Calculated properties

Q: What does PBE+D3 give for huanzalaite (MgO4W)?
A: The highest zone-centre mode frequency (LO/TO splitting included) is 897 cm-1.

As measured, CdS (P63mc) has a refractive index of 2.5 (visible spectrum) and a size of the birefringence of 0.03 (single crystal).
Q: What does DFT-r2SCAN give for wurtzite CdS (P6_3mc) (crystal structure from r2SCAN with D4 dispersion) (remark: of the electrons alone, at long wavelengths)?
A: The n is 2.32 and the birefringence Δn is 0.0143.

Q: What does BLYP give for Bi2CdS4 (C2/m)?
A: The calculated smallest direct band-gap energy Eg,dir is 1.57 eV.

Experiment gives CdCr2Se4 (Fd-3m) a volume of 22.07 Å³/atom (diffraction).
Task: estimate the vdW-DF-cx result for spinel CdCr2Se4 (Fd-3m).
Answer: atomic volume 22 Å³ per atom

Measurements on BeO (P63mc) find a longitudinal speed of sound of 11636 m/s (ceramic, 99.5% pure, density 2.86 g/cm3, goniometric acoustic velocity), a transverse speed of sound of 7.11 km/s (isotropic average) and a Debye temperature of 1173 K.
Task: estimate the DFT (LDA) result for wurtzite BeO.
Answer: longitudinal sound velocity 12.0 km/s, shear wave velocity 7.23 km/s and TD 1264 K

When MoO2 (P21/c) is measured, the volume is 10.83 Å³/atom (diffraction).
Task: estimate the vdW-DF3-opt2 result for monoclinic MoO2 (P2_1/c).
Answer: atomic volume 11 Å³ per atom

In the lab, ZrC (Fm-3m) shows a = 4.687 Å (NaCl type).
Q: What does r2SCANh give for rock-salt ZrC (Fm-3m)?
A: The unit-cell parameter a is 4.706 Å.

Task: estimate the HSE06+D3 result for CaTaO2N (Pmc21).
Answer: unit-cell parameter a 7.723 Å, b lattice parameter 5.504 Å and unit cell dimension c 5.609 Å

When Mn2O4Si (Pnma) is measured, the longitudinal speed of sound is 6.99 km/s (300 K, isotropic average, from elastic constants), the transverse speed of sound is 3.636 km/s (olivine, single crystal, 298 K, Hill average of single-crystal constants, resonance) and the Debye temperature is 535.2 K (olivine, single crystal, 298 K, from elastic constants, Hill average of single-crystal constants, resonance).
Q: What does revPBE give for Mn2O4Si olivine?
A: The longitudinal sound velocity is 6.20 km/s, the shear wave velocity is 2.96 km/s and the TD is 425 K.

In experiments on GeIn2Na2S6 (Cc), a = 12.165, b = 7.821, c = 12.236 Å (single crystal, 293 K, single-crystal X-ray diffraction, on the paper's own axes).
Q: What does DFT (LDA) give for GeIn2Na2S6 (Cc)?
A: The unit-cell parameter a is 11.952 Å, the b lattice parameter is 7.685 Å, the unit cell dimension c is 12.113 Å and the crystallographic angle β is 109.39 °.

Measurements on FeHoO3 (Pnma) find a saturation moment per atom of 0.0082 μB (orthoferrite, in a saturating field, weak ferromagnetic moment of canted antiferromagnet).
Task: estimate the r2SCAN+D3 result for orthorhombic FeHoO3 (remark: in its own antiferromagnetic order; 4f moments left out).
Answer: magnetization M 0.0 μB per atom

Measurements on Bi2Fe4O9 (Pbam) find a smallest direct gap of 2.8 eV (film, optical).
Task: estimate the optB88-vdW result for Bi2Fe4O9 (Pbam).
Answer: calculated smallest direct band-gap energy Eg,dir 0.64 eV

Measurements on Tb (P63/mmc) find a C33 of 74.4 GPa (hexagonal, single crystal, 298 K) and a C44 of 21.4 GPa (single crystal, 295 K, ultrasonic pulse superposition).
Q: What does revTPSS give for hcp Tb?
A: The stiffness matrix element C33 is 87.5 GPa, the stiffness matrix element C44 is 23.1 GPa and the stiffness matrix element C66 is 25.9 GPa.

As measured, GdNi (Cmcm) has a saturation moment per atom of 3.7 μB (bulk magnetization).
Task: estimate the vdW-DF3-opt2 result for GdNi (Cmcm) (remark: in its own antiferromagnetic order).
Answer: magnetization M 0.0 μB per atom

Task: estimate the vdW-DF3-opt2 result for body-centered orthorhombic BeH2.
Answer: G (polycrystalline average) 26.9 GPa, tensile modulus (isotropic) 60.7 GPa, ν (polycrystalline) 0.127, stiffness matrix element C11 52.7 GPa, stiffness matrix element C12 1.9 GPa and stiffness matrix element C13 2.8 GPa

Q: What does PBE+D3 give for Cs2Ag2TiS4 (P42/mcm)?
A: The enthalpy of formation is -1.0 eV atom⁻¹.

Measurements on LuPt3 (Pm-3m) find a volume of 16.33 Å³/atom (diffraction).
Q: What does DFT-PBEsol give for AuCu3-type LuPt3?
A: The atomic volume is 16 Å³ per atom.

Experimentally, GeK4P4S12 (monoclinic) has a band gap of 3.0 eV (single crystal).
Task: estimate the LAK result for GeK4P4S12 (C2/c).
Answer: calculated band-gap energy 2.7 eV

In experiments on SSn (Pnma), a = 3.98, b = 4.33, c = 11.18 Å (orthorhombic layered, on the paper's own axes).
Task: estimate the vdW-DF2 result for α-SSn (Pnma).
Answer: unit-cell parameter a 12.113 Å, b lattice parameter 4.129 Å and unit cell dimension c 4.741 Å

Q: What does DFT-HSE06 give for alpha-As2BaZn2 (Pnma)?
A: The calculated smallest direct band-gap energy Eg,dir is 0.84 eV.

Q: What does r2SCAN+rVV10 give for Hf2SnC MAX phase (P63/mmc)?
A: The cohesive energy is 7.01 eV atom⁻¹.

Task: estimate the MS2 result for AsCNb2 MAX phase (remark: the same as without the splitting, since it is a metal in MS2).
Answer: highest zone-centre mode frequency (LO/TO splitting included) 625 cm-1

As measured, Sb2O3 (Fd-3m) has a formation enthalpy of -344.3 kcal/mol for Sb4O6 (senarmontite, 298 K).
Task: estimate the revPBE result for Sb2O3 (Fd-3m).
Answer: enthalpy of formation -1.2 eV atom⁻¹

As measured, FeGe (P213) has an ordered moment of 1 μB (cubic B20, for Fe, quoted from earlier work).
Q: What does r2SCAN+D4 give for B20 FeGe?
A: The spin moment of iron is 1.98 μB.